Calculated properties

compound; symmetry; theory; computed band gap [eV]; measured
Ag2CuAsS4; I-4; HSE06 hybrid DFT; 1.35; -
Ba3CoO5; P4/ncc; HSE06 hybrid DFT; 2.16; -
LiCaMgSiN3; C2/m; HSE06 hybrid DFT; 4.19; LiCaMgSiN3 (C2/m): band gap = 4.6 eV (powder, doped, UV/vis reflectance edge)
Ca2NiPd2; Immm; r2SCAN meta-GGA; 0.00; -
orthorhombic AgAl3As2Te2; Fmm2, orthorhombic; DD-r2SCANH with spin-orbit coupling; 1.94; -
orthorhombic LiBiSnTe3; Imm2, orthorhombic; HSE06 hybrid DFT; 0.00; -
tetragonal CaY2Ge4O12; P4/nbm, tetragonal; HSE06 hybrid DFT; 5.28; -
Ti3P; P42/n; r2SCAN meta-GGA; 0.00; -
ZnScGaO4; R3m; DD-r2SCANH with spin-orbit coupling; 5.24; -
Sc2FeCo5B2; P4/mbm; r2SCAN meta-GGA; 0.00; -
Rb2NaMnF6; I4/mmm; HSE06 hybrid DFT; 3.56; -
triclinic Cu9(PO4)8; P-1, triclinic; r2SCAN+U; 0.25; -